First-principles data

## lithium neodymium iridium oxide LiNd2IrO6 (No. 14)
DFT (r2SCAN) results
highest phonon frequency: 685 cm-1
mean phonon frequency: 330 cm-1
Debye temperature of the mean phonon frequency: 632 K
widest phonon gap: 47 cm-1
zero point energy: 61.3 meV/atom
isochoric specific heat at 298 K: 0.338 J/(g K)

## copper gold sulfide Cu3AuS2 (No. 1)
DFT (r2SCAN) results
highest phonon frequency: 403 cm-1
highest longitudinal phonon frequency at gamma: 386 cm-1
mean phonon frequency: 170 cm-1
Debye temperature of the mean phonon frequency: 326 K
widest phonon gap: 57 cm-1
zero point energy: 31.6 meV/atom

## copper chromium tantalum sulfide Cu2Cr3TaS8 (No. 166)
DFT (r2SCAN) results
remark: has imaginary modes; may be too low, without LO-TO splitting
highest phonon frequency: 412 cm-1

## Y3ONTe2 (Pnma)
DFT (r2SCAN) results
highest phonon frequency: 634 cm-1
highest longitudinal phonon frequency at gamma: 634 cm-1
mean phonon frequency: 223 cm-1
Debye temperature of the mean phonon frequency: 427 K
widest phonon gap: 87 cm-1
zero point energy: 41.4 meV/atom

## RhSbSe4 (No. 12)
r2SCAN+rVV10 results
highest phonon frequency: 262 cm-1
highest longitudinal phonon frequency at gamma: 262 cm-1
mean phonon frequency: 162 cm-1
Debye temperature of the mean phonon frequency: 311 K
widest phonon gap: 0 cm-1
zero point energy: 30.2 meV/atom

## intermetallic LaZn2 (No. 74)
DFT (r2SCAN) results
highest phonon frequency: 173 cm-1
mean phonon frequency: 110 cm-1
Debye temperature of the mean phonon frequency: 210 K
widest phonon gap: 0 cm-1
zero point energy: 20.4 meV/atom
isochoric specific heat at 298 K: 0.270 J/(g K)

## C8H4O4Sn (C2)
r2SCAN+rVV10 results
highest phonon frequency: 3208 cm-1
mean phonon frequency: 930 cm-1
Debye temperature of the mean phonon frequency: 1784 K
widest phonon gap: 1515 cm-1
zero point energy: 172.9 meV/atom
isochoric specific heat at 298 K: 0.666 J/(g K)

## CuLa2P2O (No. 12)
DFT (r2SCAN) results
remark: may be too low, without LO-TO splitting
highest phonon frequency: 449 cm-1

## MgAg2SiS4 (No. 121)
DFT (r2SCAN) results
highest phonon frequency: 544 cm-1
highest longitudinal phonon frequency at gamma: 543 cm-1
mean phonon frequency: 224 cm-1
Debye temperature of the mean phonon frequency: 429 K
widest phonon gap: 81 cm-1
zero point energy: 41.6 meV/atom

## CaTi3O7 (Pnma)
DFT (r2SCAN) results
highest phonon frequency: 1041 cm-1
highest longitudinal phonon frequency at gamma: 1041 cm-1
mean phonon frequency: 394 cm-1
Debye temperature of the mean phonon frequency: 755 K
widest phonon gap: 151 cm-1
zero point energy: 73.2 meV/atom

## barium copper sulfide BaCuS3 (No. 4)
r2SCAN+rVV10 results
highest phonon frequency: 484 cm-1
mean phonon frequency: 181 cm-1
Debye temperature of the mean phonon frequency: 346 K
widest phonon gap: 141 cm-1
zero point energy: 33.6 meV/atom
isochoric specific heat at 298 K: 0.387 J/(g K)

## CsErZnSe3 (Cmcm)
r2SCAN+rVV10 results
highest phonon frequency: 247 cm-1
highest longitudinal phonon frequency at gamma: 247 cm-1
mean phonon frequency: 121 cm-1
Debye temperature of the mean phonon frequency: 233 K
widest phonon gap: 14 cm-1
zero point energy: 22.5 meV/atom

## rubidium sodium vanadium fluoride Rb2NaVF6 (No. 166)
r2SCAN+U results
highest phonon frequency: 569 cm-1
highest longitudinal phonon frequency at gamma: 569 cm-1
mean phonon frequency: 225 cm-1
Debye temperature of the mean phonon frequency: 431 K
widest phonon gap: 64 cm-1
zero point energy: 41.8 meV/atom

## TeSe3O (P1)
r2SCAN+rVV10 results
highest phonon frequency: 725 cm-1
highest longitudinal phonon frequency at gamma: 659 cm-1
mean phonon frequency: 183 cm-1
Debye temperature of the mean phonon frequency: 352 K
widest phonon gap: 174 cm-1
zero point energy: 34.1 meV/atom

## NiCu (P63/mmc)
DFT (r2SCAN) results
highest phonon frequency: 290 cm-1
mean phonon frequency: 194 cm-1
Debye temperature of the mean phonon frequency: 371 K
widest phonon gap: 0 cm-1
zero point energy: 36.0 meV/atom
isochoric specific heat at 298 K: 0.378 J/(g K)

## 2H-tungsten ditelluride
r2SCAN+rVV10 results
highest phonon frequency: 247 cm-1
mean phonon frequency: 145 cm-1
Debye temperature of the mean phonon frequency: 279 K
widest phonon gap: 14 cm-1
zero point energy: 27.0 meV/atom
isochoric specific heat at 298 K: 0.163 J/(g K)
observed: WTe2 (Pmn21): Debye temperature = 134 K (from the heat capacity)

## ZnInF5 (C2/c)
DFT (r2SCAN) results
highest phonon frequency: 644 cm-1
highest longitudinal phonon frequency at gamma: 644 cm-1
mean phonon frequency: 254 cm-1
Debye temperature of the mean phonon frequency: 487 K
widest phonon gap: 23 cm-1
zero point energy: 47.3 meV/atom

## magnesium nickel oxide MgNi2O4 (No. 63)
r2SCAN+U results
remark: has imaginary modes; may be too low, without LO-TO splitting
highest phonon frequency: 646 cm-1

## EuCl3·6H2O (P2/c)
r2SCAN+rVV10 results
highest phonon frequency: 3629 cm-1
highest longitudinal phonon frequency at gamma: 3629 cm-1
mean phonon frequency: 1022 cm-1
Debye temperature of the mean phonon frequency: 1960 K
widest phonon gap: 1746 cm-1
zero point energy: 190.0 meV/atom

## Tl2Ni(H2P2O7)2·2H2O (P-1)
r2SCAN+U+rVV10 results
highest phonon frequency: 3436 cm-1
highest longitudinal phonon frequency at gamma: 3436 cm-1
mean phonon frequency: 766 cm-1
Debye temperature of the mean phonon frequency: 1469 K
widest phonon gap: 855 cm-1
zero point energy: 142.4 meV/atom

## MgSiO3 (Pbca)
DFT (r2SCAN) results
highest phonon frequency: 1153 cm-1
highest longitudinal phonon frequency at gamma: 1153 cm-1
mean phonon frequency: 499 cm-1
Debye temperature of the mean phonon frequency: 958 K
widest phonon gap: 100 cm-1
zero point energy: 92.8 meV/atom
observed: Debye temperature = 719 K (enstatite)

## calcium zinc phosphide Ca2ZnP2 (No. 36)
DFT (r2SCAN) results
highest phonon frequency: 353 cm-1
highest longitudinal phonon frequency at gamma: 353 cm-1
mean phonon frequency: 197 cm-1
Debye temperature of the mean phonon frequency: 378 K
widest phonon gap: 0 cm-1
zero point energy: 36.7 meV/atom

## K2Mn(SO4)2·2H2O (P-1)
r2SCAN+U results
highest phonon frequency: 3634 cm-1
highest longitudinal phonon frequency at gamma: 3634 cm-1
mean phonon frequency: 701 cm-1
Debye temperature of the mean phonon frequency: 1345 K
widest phonon gap: 1690 cm-1
zero point energy: 130.4 meV/atom

## Sc2SbTe (P63/mmc)
r2SCAN+rVV10 results
highest phonon frequency: 234 cm-1
mean phonon frequency: 151 cm-1
Debye temperature of the mean phonon frequency: 290 K
widest phonon gap: 29 cm-1
zero point energy: 28.1 meV/atom
isochoric specific heat at 298 K: 0.280 J/(g K)